Calculated properties

DFT-PBEsol run on ZrHfMgSrO6 in Pmm2, under 4 GPa finished: cell parameter a = 5.726 Å, lattice parameter b = 5.729 Å, unit-cell parameter c = 4.151 Å, density = 5.825 g/cc, nearest-neighbor distance averaged over all atoms = 2.070 Å, shortest center-to-vertex distance in the Mg coordination polyhedron = 2.076 Å
DFT-r2SCAN run on Zr2HfN3 in P-3m1, under uniaxial strain of -0.5% in the [11-20] direction finished: cell parameter a = 3.167 Å, unit-cell parameter c = 16.42 Å, density = 9.415 g/cc, nearest-neighbor distance averaged over all atoms = 2.272 Å, shortest center-to-vertex distance in the N coordination polyhedron = 2.256 Å, longest center-to-vertex distance in the N coordination polyhedron = 2.305 Å
DFT-r2SCAN run on α-Fe2O3 in R-3c, under biaxial strain of +3% in the (0001) plane finished: cell parameter a = 5.193 Å, unit-cell parameter c = 13.35 Å, density = 5.105 g/cc, nearest-neighbor distance averaged over all atoms = 1.947 Å, shortest center-to-vertex distance in the O coordination polyhedron = 1.947 Å, longest center-to-vertex distance in the O coordination polyhedron = 1.948 Å [measured: unstrained Fe2O3 (rhombohedral, R-3c): a = 5.033, c = 13.749 Å; unstrained Fe2O3 (α, R-3c): density = 5.24 g/cm³ (mineral)]
DFT-PBEsol run on Heusler Co2MnSi, under 2.5 GPa finished: cell parameter a = 5.541 Å, density = 7.842 g/cc, nearest-neighbor distance averaged over all atoms = 2.399 Å, shortest center-to-vertex distance in the Mn coordination polyhedron = 2.399 Å, longest center-to-vertex distance in the Mn coordination polyhedron = 2.399 Å, relative change in volume ΔV/V0 = -0.993 % [measured: Co2MnSi (L21, Fm-3m) at ambient pressure: a = 5.654 Å (298 K)]
PBE+U run on CoMnP2O8 in P21/m finished: cell parameter a = 4.861 Å, lattice parameter b = 5.978 Å, unit-cell parameter c = 9.752 Å, conventional unit-cell parameter β = 90.40 degrees
DFT-r2SCAN run on KBiHf2O6 in Pmm2 finished: cell parameter a = 4.081 Å, lattice parameter b = 8.276 Å, unit-cell parameter c = 4.143 Å, density = 8.320 g/cc, nearest-neighbor distance averaged over all atoms = 2.139 Å, shortest center-to-vertex distance in the Hf coordination polyhedron = 1.986 Å
DFT-PBE run on VTi2ZrC4 in Pmmm finished: cell parameter a = 3.098 Å, lattice parameter b = 4.411 Å, unit-cell parameter c = 6.213 Å, density = 5.593 g/cc, nearest-neighbor distance averaged over all atoms = 2.153 Å, shortest center-to-vertex distance in the Ti coordination polyhedron = 2.161 Å
DFT-PBEsol run on Al6TaTi in Cmmm finished: cell parameter a = 5.401 Å, lattice parameter b = 8.549 Å, unit-cell parameter c = 5.403 Å, density = 5.201 g/cc, nearest-neighbor distance averaged over all atoms = 2.696 Å, shortest center-to-vertex distance in the Ti coordination polyhedron = 2.700 Å
DFT-PBEsol run on AgCsO in I4/mmm, under 6 GPa finished: cell parameter a = 9.485 Å, unit-cell parameter c = 5.828 Å, density = 6.505 g/cc, nearest-neighbor distance averaged over all atoms = 2.267 Å, shortest center-to-vertex distance in the Cs coordination polyhedron = 2.774 Å, longest center-to-vertex distance in the Cs coordination polyhedron = 2.917 Å [measured: AgCsO (I4/mmm) at ambient pressure: a = 10.243, c = 6.168 Å (diffraction); AgCsO (KAgO type, I-4) at ambient pressure: density = 5.1 g/cm³ (directly measured density)]
DFT-PBEsol run on Al2GaScO6 in R3, R3 ordering, 75% unlike pairs finished: cell parameter a = 4.987 Å, unit-cell parameter c = 13.35 Å, density = 4.583 g/cc, nearest-neighbor distance averaged over all atoms = 1.912 Å
PBE+D3(BJ) run on PtTaSe4 in P2/m finished: cell parameter a = 5.747 Å, lattice parameter b = 3.628 Å, unit-cell parameter c = 6.252 Å, density = 8.813 g/cc, nearest-neighbor distance averaged over all atoms = 2.556 Å, conventional unit-cell parameter β = 90.49 degrees
DFT-PBEsol run on NbFeO4 in Cmmm (remark: not the ground state) finished: cell parameter a = 6.528 Å, lattice parameter b = 6.699 Å, unit-cell parameter c = 3.028 Å, density = 5.335 g/cc, nearest-neighbor distance averaged over all atoms = 1.982 Å, shortest center-to-vertex distance in the Nb coordination polyhedron = 1.970 Å
DFT-PBE run on InSc2YN4 in Pmm2, under biaxial strain of +2.4% in the (001) plane finished: cell parameter a = 3.376 Å, lattice parameter b = 4.778 Å, unit-cell parameter c = 6.504 Å, density = 5.535 g/cc, nearest-neighbor distance averaged over all atoms = 2.304 Å, shortest center-to-vertex distance in the In coordination polyhedron = 2.373 Å
DFT-r2SCAN run on ordered Hf0.2Ti0.8N in I4/m finished: cell parameter a = 6.811 Å, unit-cell parameter c = 4.309 Å, density = 7.309 g/cc, nearest-neighbor distance averaged over all atoms = 2.110 Å, shortest center-to-vertex distance in the N coordination polyhedron = 2.099 Å, longest center-to-vertex distance in the N coordination polyhedron = 2.185 Å
DFT-PBE run on AgPbOF in P4/nmm finished: cell parameter a = 3.848 Å, unit-cell parameter c = 8.660 Å, density = 9.066 g/cc, nearest-neighbor distance averaged over all atoms = 2.516 Å
DFT-PBE run on Ni4Dy2TmSi4 in Immm finished: cell parameter a = 4.027 Å, lattice parameter b = 6.541 Å, unit-cell parameter c = 13.24 Å
PBE+U run on Zn8Eu2Ca in Immm finished: cell parameter a = 4.111 Å, lattice parameter b = 4.439 Å, unit-cell parameter c = 26.72 Å
DFT-PBE run on Ti3N2O3 in Cmc21 finished: cell parameter a = 3.757 Å, lattice parameter b = 9.920 Å, unit-cell parameter c = 10.05 Å, density = 3.896 g/cc, nearest-neighbor distance averaged over all atoms = 1.932 Å, shortest center-to-vertex distance in the O coordination polyhedron = 1.910 Å
DFT (LDA) run on Cu3BaO4 in Cmmm, under biaxial strain of +2% in the (001) plane finished: cell parameter a = 5.528 Å, lattice parameter b = 11.06 Å, unit-cell parameter c = 3.768 Å, density = 5.648 g/cc, nearest-neighbor distance averaged over all atoms = 2.020 Å, shortest center-to-vertex distance in the O coordination polyhedron = 1.902 Å [measured: Cu3BaO4 (Cmmm): a = 5.54, b = 10.97, c = 3.94 Å (diffraction, on the paper's own axes)]
DFT-PBE run on InAgI2, freestanding sheet, uniaxial Δa/a0 = -0.8%, with a the shortest lattice vector finished: cell parameter a = 4.557 Å, nearest-neighbor distance averaged over all atoms = 2.952 Å, out-of-plane distance between the outermost atoms = 5.448 Å, shortest center-to-vertex distance in the Ag coordination polyhedron = 2.863 Å, longest center-to-vertex distance in the Ag coordination polyhedron = 3.094 Å
DFT-PBEsol run on Ti2ZrPb3O9 in P4mm finished: cell parameter a = 3.953 Å, unit-cell parameter c = 12.59 Å, density = 8.036 g/cc, nearest-neighbor distance averaged over all atoms = 2.044 Å, shortest center-to-vertex distance in the Pb coordination polyhedron = 2.492 Å, longest center-to-vertex distance in the Pb coordination polyhedron = 2.828 Å
DFT-PBE run on NbTi3Si2Ge2 in Pmmm, -1.5% uniaxial strain along [001] finished: cell parameter a = 3.670 Å, lattice parameter b = 4.619 Å, unit-cell parameter c = 7.421 Å, density = 5.781 g/cc, nearest-neighbor distance averaged over all atoms = 2.602 Å, shortest center-to-vertex distance in the Ge coordination polyhedron = 2.605 Å
DFT-PBE run on Sn2CuSb2 in P-3m1, under 2 GPa finished: cell parameter a = 3.304 Å, unit-cell parameter c = 25.34 Å, density = 7.551 g/cc, nearest-neighbor distance averaged over all atoms = 3.018 Å, mean distance between the copper site and the 6 closest atoms = 2.590 Å
DFT-PBE run on PtTiSi2 in Pmn21 finished: cell parameter a = 4.044 Å, lattice parameter b = 5.657 Å, unit-cell parameter c = 5.110 Å, density = 8.497 g/cc, nearest-neighbor distance averaged over all atoms = 2.563 Å, shortest center-to-vertex distance in the Ti coordination polyhedron = 2.629 Å